Computed values

With LDA, we obtain for CoNbSi (P-62m, #189) (under +3.38% shear between [0001] and [1-100]) a DOS within ~0.2 eV of EF of 0.839 states/eV per atom, an energy relative to the unstrained structure of 7.163 meV per atom and a shear stress component of 5.293 GPa.
With WC, we obtain for Ag3TlSe2 (C2/m, #12) (under biaxial strain of -2.4% in the (001) plane, other dimensions fixed) a theoretical lowest direct band-gap energy E_dir of 0.472 eV.
With PBE, we obtain for Fe2CdSr3O6 (C2/m, #12) (under biaxial strain of -0.8% in the (100) plane) a longest Sr–neighbour distance in the first coordination sphere of 2.731 Å and an εzz (z normal to the (100) plane) of 0.682 %.
With PET-OMat-S+D3(BJ) (machine-learned potential), we obtain for zinc-blende ZnS (F-43m) (+1.2% biaxial strain in the (001) plane) an energy relative to the unstrained structure of 1.497 meV per atom and a mean biaxial stress (tension positive) of 1.047 GPa.
Calculations on Lu2YScO6 (R32, #155) (6 GPa) with PBE yield an average volume per atom of 13 Å³/atom.
Calculations on Sn4ZnMgO10 (Amm2, #38) with PET-OMat-S (machine-learned potential) yield an average volume per atom of 14 Å³/atom.
Calculations on a sheet of InGaS2 with LDA (remark: doubtful) yield an ionisation energy of 6.7 eV.
With PBEsol, we obtain for InScN2 (R-3m, #166) an elastic constant C13 of 98.61 GPa, an elastic constant C33 of 349.5 GPa and an elastic constant C44 of 82.59 GPa.
Calculations on Na2TaNbO6 (R-3) (-1% uniaxial strain along [0001]) with LDA yield an average volume per atom of 11 Å³/atom.
Calculations on Ge2Si (C2/m, #12) (under biaxial strain of +1% in the (010) plane, other dimensions fixed) with Tersoff (force field) yield an energy relative to the unstrained structure of 2.747 meV per atom and a mean biaxial stress (tension positive) of 1.970 GPa.
With LAK, we obtain for SnZrO4 (C2, #5) (under biaxial strain of +1.5% in the (001) plane) a theoretical lowest direct band-gap energy E_dir of 3.251 eV.
Calculations on In3AlN4 (Pm) with HSE06@PBE yield a theoretical band gap Eg of 1.4 eV.
With PBEsol, we obtain for TaScO4 (P-4m2, #115) (4 GPa) an average volume per atom of 10 Å³/atom.
Calculations on GeGa4Te7 (P-3m1, #164) with PBE+D3 yield a DOS within ~0.4 eV of EF of 0.435 states/eV per atom.
With PBEsol, we obtain for Ni9Fe2Mn (Cmmm, #65) (under biaxial strain of +0.8% in the (001) plane) a cell parameter a of 4.987 Å, a unit-cell parameter b of 14.96 Å, a length of lattice vector c of 3.463 Å, a mass density of 8.934 g/cm³, an average nearest-neighbor distance ⟨dNN⟩ of 2.459 Å and a shortest bond length from Mn to its first coordination sphere of 2.487 Å.
With PET-OMat-S (machine-learned potential), we obtain for NbZrN2 (P4/mmm, #123) an average volume per atom of 12 Å³/atom.
Calculations on SnSi5C6 (P3m1) (-2% uniaxial strain along [1-100]) with HSE06@PBE yield a theoretical band gap Eg of 1.2 eV.
Calculations on Li4V3Mn3O12 (F222) with PBE+U yield a largest local spin magnetic moment μ_spin of 4.200 μB.
Calculations on Co8NbTaTi2 (R3m, #160) (7.5 GPa) with PBE yield a DOS within ~0.4 eV of EF of 1.412 states/eV per atom.
With PBE, we obtain for Ti2Zr2Fe4Ge7 (Fmm2, #42) an average volume per atom of 15 Å³/atom.
Calculations on Mo2WNbSe8 (P3m1, #156) (under biaxial strain of -3% in the (0001) plane) with GFN1-xTB (tight binding) yield a DOS within ~0.4 eV of EF of 0.299 states/eV per atom, an energy relative to the unstrained structure of 17.36 meV per atom and a mean biaxial stress (tension positive) of -5.103 GPa.
Calculations on Nb4SSe7 (P3m1, #156) (under biaxial strain of -1% in the (0001) plane) with PBE+D3(BJ) yield an εzz (z normal to the (0001) plane) of 0.391 %.
With PBEsol, we obtain for Zn3Cd2S5 (R3m, #160) (under biaxial strain of +2.4% in the (0001) plane) a reciprocal of the direction-averaged inverse hole effective mass of 0.380 m_0, an energy relative to the unstrained structure of 8.369 meV per atom and a mean biaxial stress (tension positive) of 2.715 GPa.
Calculations on Cd2AsBr (P3m1, #156) with PBEsol yield a cell parameter a of 4.443 Å, a length of lattice vector c of 7.133 Å, a mass density of 5.170 g/cm³, an average nearest-neighbor distance ⟨dNN⟩ of 2.629 Å, a shortest bond length from Cd to its first coordination sphere of 2.538 Å and a longest Cd–neighbour distance in the first coordination sphere of 2.572 Å.
Calculations on Pb2Mn3V3 (Pm, #6) with PBEsol yield a mass density of 10.19 g/cm³, an average nearest-neighbor distance ⟨dNN⟩ of 2.402 Å, a cell parameter a of 5.505 Å, a unit-cell parameter b of 4.308 Å, a length of lattice vector c of 5.601 Å and an angle β between the conventional lattice vectors a and c of 116.1 deg.
Calculations on ilmenite-type LiAsO3 with r2SCAN yield an electron band mass of 0.54 m_0.
With revPBE, we obtain for AlInAsSb (R3m, #160) (remark: doubtful) a DOS within ~0.2 eV of EF of 0.026 states/eV per atom.
Calculations on SnGeSi10 (Cm, #8) (under biaxial strain of -1% in the (100) plane) with MACE-MPA-0 (machine-learned potential) yield an energy relative to the unstrained structure of 2.447 meV per atom and a mean biaxial stress (tension positive) of -1.793 GPa.
With WC, we obtain for Si6C5Ge (Cm, #8) (remark: doubtful) a DOS within ~0.4 eV of EF of 0.104 states/eV per atom.
With PBEsol, we obtain for HgCdMg3SSe4 (Pm, #6) (under biaxial strain of -1.2% in the (001) plane) an electron band mass of 0.11 m_0.
Calculations on Sc3HfN4 (Pm-3m, #221) ([001] axis strained uniaxially by -1.5%) with PBE yield a DOS within ~0.2 eV of EF of 0.148 states/eV per atom, an energy relative to the unstrained structure of 3.322 meV per atom and a stress along the uniaxial loading direction (positive for tension) of -6.375 GPa.
With PBE, we obtain for cubic ZrSrO3 (Pm-3m, #221) an average volume per atom of 15 Å³/atom. In experiments on ZrSrO3 (Pnma), the volume is 13.79 Å³/atom (diffraction).